{"formula": "TaNb4W5", "sg": "#123", "xc": "PET-MAD-S 1.6 (machine-learned potential)", "VRH shear modulus G [GPa]": 57.95, "VRH Young's modulus [GPa]": 155.8, "elastic constant C11 [GPa]": 240.3, "elastic constant C12 [GPa]": 129.0, "elastic constant C13 [GPa]": 129.4, "elastic constant C33 [GPa]": 240.1}
{"formula": "LiNbSe3", "sg": "#148", "xc": "PBEsol", "theoretical density [g/cm3]": 5.222, "average nearest-neighbor distance [angstrom]": 2.501, "unit cell dimension a [angstrom]": 6.407, "lattice parameter c [angstrom]": 18.07, "average distance from the Se site to its 4 nearest neighbors [angstrom]": 2.607}
{"formula": "HfSeI2", "sg": "#160", "xc": "LDA", "remark": "doubtful: it relaxed to a cell whose proportions differ from the given one's by over 8%; without LO-TO splitting", "highest-frequency Γ mode without LO–TO splitting [1/cm]": 291}
{"formula": "In5PBi2Sb2", "sg": "#119", "xc": "PBEsol", "ΔHf [eV atom⁻¹]": -0.01}
{"formula": "Co8Ge", "sg": "I4/mmm", "xc": "PBEsol", "unit cell dimension a [angstrom]": 7.399, "lattice parameter c [angstrom]": 3.488, "theoretical density [g/cm3]": 9.463, "average nearest-neighbor distance [angstrom]": 2.399}
{"formula": "CaNi2Sb2", "sg": "#139", "xc": "SevenNet-0 (machine-learned potential)", "ΔHf [eV atom⁻¹]": -0.49}
{"formula": "Y3GaSe2", "sg": "#71", "xc": "PET-MAD-S 1.6 (machine-learned potential)", "bulk modulus [GPa]": 72}
{"formula": "RbKZnTe", "sg": "#216", "xc": "AM05+U", "computed smallest direct gap [eV]": 1.737}
{"formula": "CH8AsN3O4", "sg": "P21/c", "xc": "r2SCAN+D3(BJ)-ATM", "average volume per atom [Å3/atom]": 9.2, "experiment": "volume = 9.58 Å³/atom (295 K, diffraction)"}
{"formula": "Zr3Pt2NiGe3", "sg": "#156", "case": "(11-20) biaxial strain, ε = +1%", "xc": "LDA", "computed Eg [eV]": 0.77}
{"formula": "Cr4Ge2CN", "sg": "#164", "case": "ferromagnetic", "xc": "v2-sregTM", "DOS within ~0.4 eV of EF [states/eV per atom]": 0.753, "spin polarisation of the electronic states near the Fermi level [%]": 21.86, "maximum local spin moment [μB]": 2.239}
{"formula": "YCo2Mg3", "sg": "#191", "xc": "optB86b-vdW", "ΔHf [eV atom⁻¹]": 0.12}
{"formula": "pentavanadium octasulfide (V5S8)", "sg": "#12", "case": "(100) in-plane biaxial strain of +1.5%, no out-of-plane cell relaxation", "xc": "PBEsol+DMFT", "computed Eg [eV]": 0.00}
{"formula": "CuZn2AlTe4", "sg": "#42", "xc": "r2SCAN", "average volume per atom [Å3/atom]": 28.0}
{"formula": "monoclinic Ba2BiTaO6", "xc": "GLLB-SC", "remark": "doubtful", "harmonic average of the effective mass of holes over crystal directions [m₀]": 0.464}
{"formula": "P4N6O", "sg": "#58", "xc": "r2SCAN+D4", "effective mass of electrons [m₀]": 0.63}
{"formula": "CdIrF6", "sg": "R-3", "xc": "PBEsol", "elastic constant C13 [GPa]": 24.38, "elastic constant C33 [GPa]": 55.35, "elastic constant C44 [GPa]": 25.70, "maximum local spin moment [μB]": 0.552, "ν_VRH": 0.265, "polycrystalline longitudinal sound velocity [km s⁻¹]": 2.624}
{"formula": "La2InO2", "sg": "#139", "case": "(001) biaxial strain, ε = +1.6%", "xc": "rMS-RPBEl", "remark": "doubtful: the average over energy may be far from the value at the Fermi level itself, and can even change the other way", "DOS within ~0.2 eV of EF [states/eV per atom]": 0.986}
{"formula": "Ta2Nb9", "sg": "C2/m", "case": "+1.5% uniaxial strain along [001]", "xc": "r2SCAN", "longest Nb–X distance (X = first-shell neighbor) [angstrom]": 2.925, "mean ε_trans [%]": -0.617}
{"formula": "zinc selenogallate (ZnGa2Se4)", "sg": "#227", "case": "-1.5% strain applied along the [110] axis", "xc": "PET-OMat-S (machine-learned potential)", "E(ε) − E(0) [meV per atom]": 1.069, "σ_uniaxial (tensile > 0) [GPa]": -0.987}
{"formula": "C4H8I4Sn", "sg": "#114", "case": "(110) biaxial strain, ε = +1.5%", "xc": "r2SCAN+D3(BJ)-ATM", "E(ε) − E(0) [meV per atom]": 0.444, "average of the two in-plane principal stresses (tension taken as positive) [GPa]": 0.247}
{"formula": "Na2Al2As3", "sg": "#14", "case": "(010) biaxial strain, ε = +1.2%", "xc": "PBEsol", "average volume per atom [Å3/atom]": 22.8, "experiment": "unstrained Na2Al2As3 (P21/c): volume = 22.70 Å³/atom (diffraction)"}
{"formula": "Co7Ni5", "sg": "Pmm2", "case": "+3% uniaxial strain along [001]", "xc": "HISS", "computed Eg [eV]": 0.00}
{"formula": "SrCa3Ni4", "sg": "#156", "xc": "PET-OMat-S (machine-learned potential)", "average volume per atom [Å3/atom]": 25.6}
{"formula": "carbon diselenide (CSe2)", "sg": "#205", "case": "at p = 1 GPa", "xc": "HSE06+D3", "computed smallest direct gap [eV]": 3.295, "enthalpy relative to the R-3c phase [meV per atom]": 0.130}
{"formula": "PtPdTe3Se", "sg": "P3m1", "xc": "PET-OMAD-S (machine-learned potential)", "remark": "without LO-TO splitting", "highest-frequency Γ mode without LO–TO splitting [1/cm]": 193}
{"formula": "rhombohedral ScCuO2", "case": "(11-20) biaxial strain, ε = +3%", "xc": "PET-MAD-S 1.6 (machine-learned potential)", "average volume per atom [Å3/atom]": 13.2, "experiment": "unstrained ScCuO2 (R-3m): volume = 12.75 Å³/atom (diffraction)"}
{"formula": "Pd7Tl", "sg": "#225", "xc": "HSE06", "frequency of the lowest Γ-point optical mode (negative values denote imaginary frequencies) [1/cm]": 77.65}
{"formula": "stannite CZSiS", "case": "(110) biaxial strain, ε = -0.8%", "xc": "PBEsol", "average volume per atom [Å3/atom]": 17.4, "experiment": "unstrained Cu2ZnSiS4 (Pmn21): volume = 18.26 Å³/atom (296 K, diffraction)"}
{"formula": "Cr4Mn3Ru", "sg": "Pmmm", "xc": "PBEsol", "ΔHf [eV atom⁻¹]": 0.11}
{"formula": "LaMnTiSi2", "sg": "#119", "xc": "PBEsol", "ΔHf [eV atom⁻¹]": -0.63}
{"formula": "Cr2Pd3Ir3", "sg": "#69", "xc": "PET-OMat-S (machine-learned potential)", "ΔHf [eV atom⁻¹]": -0.03}